DFT results

NaLaTe2 (R-3m), (10-10) surface, 7.9 Å film
functional: HSE06@PBE
calculated band gap: 2.60 eV

rhombohedral AgAlTe$_{2}$ (R$\bar{3}$m), neutral Te monovacancy, 28-atom supercell, elemental reference states
functional: GGA-PBEsol
defect formation energy: 0.94 eV

tetragonal Cu$_{2}$ZnGeSe$_{4}$ (I$\bar{4}$), neutral Cu on the Ge site, 32-atom supercell, elemental reference states
functional: MACE-MPA-0 (machine-learned potential)
defect formation energy: 0.70 eV

LaYO$_{3}$, slab cut parallel to the (010) plane, ~8 Å thick, indexed on the ordered crystal's axes
functional: r²SCAN
calculated band gap: 3.40 eV

Co, (10-10) film, about 11 Å thick, with Rh for the outermost Co
functional: GGA-PBE
work function: 4.85 eV

rhombohedral RuFeCl$_{6}$ (R3)
functional: DFT-LDA
calculated band gap: 0.00 eV

rhombohedral BiAsSeTe$_{2}$ (R3m), two-dimensional crystal, 1 monolayer
functional: PBE+D3(BJ)
electron affinity: 4.38 eV

TaMoS2Se2 (P3m1), Bi substituting for Se (next to 3 Mo), 1 in 8
functional: PBE+D3(BJ)
substitution energy: 1.82 eV

monoclinic Sc$_{2}$AlGaO$_{6}$ (Cm)
functional: GGA-PBEsol
remark: doubtful
hole mass (harmonic mean over directions): 2.223 m_e

orthorhombic FePtNi$_{2}$ (110) (Pmmm), thickness t = 4.1 Å
functional: EAM (force field)
surface energy: 2.22 J/m2

rhombohedral TiTaCN (R3m), neutral Ti monovacancy, 28-atom supercell, elemental reference states
functional: RPBE
remark: doubtful: it includes the strain energy of another functional's geometry
defect formation energy: 3.42 eV

tetragonal SrYCoO$_{4}$ (100) (I4mm), thickness t = 3.7 Å
functional: MACE-MPA-0 (machine-learned potential)
surface energy: 0.80 J/m2

monoclinic HfZrO$_{4}$ (Pc)
functional: GGA-PBEsol
remark: doubtful: it includes the strain energy of another functional's geometry
energy of formation: -3.66 eV/atom

Hf2CN (R-3m), Ti substituting for Hf, 7.14% Ti
functional: GGA-PBEsol
density of states within about 0.4 eV of the Fermi level: 0.233 states/eV per atom

wurtzite BN (10$\bar{1}$0), thickness t = 4.4 Å
functional: DFT-LDA
remark: doubtful: it includes the strain energy of another functional's geometry
surface energy: 0.47 J/m2

rhombohedral Sn$_{4}$PbS$_{3}$Te$_{2}$ (11$\bar{2}$0) (R3m), thickness t = 6.5 Å
functional: r²SCAN
ionization energy: 4.48 eV

cubic HgLi$_{3}$ (Fm$\bar{3}$m)
functional: PW91
volume: 16.7 Å³/atom
measured: volume = 17.65 Å³/atom (diffraction)

rhombohedral ScZnInO$_{4}$ (R3m), neutral Zn on the In site, 28-atom supercell, elemental reference states
functional: PET-OMat-S (machine-learned potential)
defect formation energy: 2.40 eV

hexagonal TaNb$_{2}$V$_{3}$N$_{6}$ (P$\bar{6}$m2), C incorporated on the N sublattice (next to 3 Nb and 3 Ta), 16.7% C doping
functional: GGA-PBE
density of states within about 0.4 eV of the Fermi level: 0.335 states/eV per atom

tetragonal Ag$_{2}$NiSn (P4/nmm)
functional: SevenNet-0 (machine-learned potential)
remark: doubtful: it relaxed to a cell whose proportions differ from the given one's by over 8%
elastic constant C44: 10.39 GPa

orthorhombic TiW (010) (Cmmm), thickness t = 13.7 Å
functional: GGA-PBE
density of states within about 0.2 eV of the Fermi level: 1.463 states/eV per atom

cubic SrZn$_{13}$ (Fm$\bar{3}$c), Ga incorporated on the Zn sublattice (12-fold site), 1 in every 26 substituted
functional: PBE+D3(BJ)
density of states within about 0.4 eV of the Fermi level: 0.191 states/eV per atom

tetragonal CuIr$_{2}$S$_{4}$ (I4$_{1}$/amd), neutral Ir monovacancy, simulation box of 28 atoms
functional: GGA-PBE
density of states within about 0.4 eV of the Fermi level: 0.582 states/eV per atom

rhombohedral CoCu (11$\bar{2}$0) (R$\bar{3}$m), thickness t = 3.7 Å
functional: GGA-PBE
mean distance to the nearest neighbour: 2.376 Å
distance between the film's outermost nuclei: 2.493 Å
shortest distance between two atoms: 2.178 Å

WMoSeTe3 (P3m1), neutral Mo-on-Te antisite (site 1 of 3), 24-atom cell, from the pure elements
functional: PET-OMAD-S (machine-learned potential)
remark: doubtful: it includes the strain energy of another functional's geometry
defect formation energy: 3.96 eV

orthorhombic TaW (010) (Imma), thickness t = 9.1 Å
functional: GGA-PBE
density of states within about 0.2 eV of the Fermi level: 0.787 states/eV per atom

rammelsbergite (NiAs$_{2}$) (Pnnm), Al incorporated on the Ni sublattice, 12.5% Al doping
functional: GGA-PBE
density of states within about 0.4 eV of the Fermi level: 0.359 states/eV per atom

orthorhombic HfTiSi$_{4}$ (Amm2)
functional: PET-OMAD-S (machine-learned potential)
shear modulus (Hill average): 94.46 GPa
Young's modulus (Hill average): 229.1 GPa
Poisson's ratio (Hill average): 0.213
longitudinal speed of sound in a polycrystal: 6.416 km/s
transverse speed of sound in a polycrystal: 3.876 km/s
elastic Debye temperature: 518.3 K

rhombohedral GeBiSbTe₄ (R3m), 2D form, 2-layer
functional: rev-vdW-DF2
mean distance to the nearest neighbour: 3.007 Å
height between the outermost atoms: 25.13 Å
mean spacing of the layers: 13.95 Å

trigonal NbSiC$_{2}$ (P3m1), neutral C on the Si site, 36-atom supercell, elemental reference states
functional: GGA-PBEsol
defect formation energy: 3.96 eV

cubic Sr$_{2}$ZrTiO$_{6}$ (Fm$\bar{3}$m)
functional: GGA-PBEsol
highest zone-centre vibration of the computed cell: 843.7 cm⁻¹

orthorhombic WMoN$_{2}$ (100) (Imm2), thickness t = 8.6 Å
functional: GGA-PBE
surface energy: 1.78 J/m2